formula & space group & case & method & computed bandgap [eV] & experiment \\
\hline
GeS & - & freestanding sheet & MS2 & 1.94 & - \\
Zn$_{3}$S$_{2}$Se & P3m1, #156 & - & DFT (PBEsol) & 1.50 & - \\
CdSeO3 & Pnma & +2.4% biaxial strain in the (010) plane & HSE06 hybrid DFT & 4.69 & - \\
VPbAs$_{2}$Cl$_{2}$ & P2/m, #10 & at 0.5 GPa & rVV10 & 0.00 & - \\
CdZnS$_{2}$ & I$\bar{4}$2d, #122 & - & DFT (PBE) & 1.41 & - \\
hexagonal delafossite CuScO$_{2}$ & - & - & r2SCANh & 3.40 & CuScO2 (phase not stated): band gap = 3.5 eV \\
InAl$_{2}$Sb$_{3}$ & P3m1, #156 & +1% uniaxial strain along [0001] & HSE06@PBE & 1.29 & - \\
Na$_{2}$SrGeS$_{4}$ & I$\bar{4}$2m, #121 & +1.5% uniaxial strain along [001] & HSE06@PBE & 3.61 & unstrained Na2SrGeS4 (R3c): band gap = 3.8 eV (powder, optical absorption edge) \\